Computed values

Formula; Symmetry; System; Theory; Average volume per atom [A^3/atom]; experimental value
orthorhombic SnZrCa2O6; Pmm2; -; PBEsol; 13.6; -
tetragonal ZnCuY4; P4/mmm; -; PBEsol; 24.5; -
Sr2PtZn; P21/m; -; PET-OMat-S (machine-learned potential); 29.2; -
Zr4PSe5; C2/m; -; HSE06; 22.9; -
monoclinic ZnCu2Si2; C2/m; -2% biaxial strain in the (001) plane; MACE-MPA-0 (machine-learned potential); 14.7; -
21R-SiC; R3m; at 8 GPa; GFN1-xTB (tight binding); 10.9; SiC (P3m1) at ambient pressure: volume 10.34 Å³/atom (diffraction)
cubic RhThAs; F-43m; -; SevenNet-l3i5 (machine-learned potential); 23.1; -
CuSnBi; R-3m; -; HSE06; 24.6; -
orthorhombic AuS2Br; C2221; -; PET-OMat-S+D3(BJ) (machine-learned potential); 25.9; -
tetragonal Al3W; I4/mmm; -; mBEEF; 14.7; -
Mg2CuAlS4; I-42m; -; HSE06; 20.6; -
Bi2RuTiO6; R-3m; at 3 GPa; PBEsol; 12.1; -
In3AlAs2Sb2; Amm2; -; r²SCAN; 30.2; -
monoclinic Pb6S5Se; C2/m; -0.8% uniaxial strain along [100]; HSE06; 26.9; -
tetragonal CoRuSi; P4/nmm; -3% biaxial strain in the (001) plane; PBEsol; 11.5; -
Co7Ni; I4/mmm; -; r²SCAN; 10.9; -